Calculated properties

r2SCAN+SOC run on monoclinic NbAl (C2/m) finished: cell volume per atom = 16.7 Å³ per atom
GFN1-xTB (tight binding) run on orthorhombic Si7C (Amm2) finished: cell volume per atom = 19.1 Å³ per atom
PBEsol run on orthorhombic calcium carbonate (CaCO3) (Imm2) finished: cell volume per atom = 11.7 Å³ per atom; vs experimental value: CaCO3 (R-3c): volume = 12.25 Å³/atom (diffraction)
r2SCAN run on orthorhombic Hf2ZrPd3Zn6 (Imm2) finished: cell volume per atom = 15.9 Å³ per atom
PET-MAD-S 1.6 (machine-learned potential) run on monoclinic Fr2Rb3KH6 (Cm) finished: cell volume per atom = 28.8 Å³ per atom
optB86b-vdW run on tetragonal HfPtPd2 (I4/mmm) finished: cell volume per atom = 16.0 Å³ per atom
r2SCANh run on tetragonal KCd2InTe4 (I-42m) finished: cell volume per atom = 38.8 Å³ per atom
vdW-DF-C09 run on tetragonal MgZnO2 (P-4m2), -1% equibiaxial strain in (001) finished: cell volume per atom = 12.0 Å³ per atom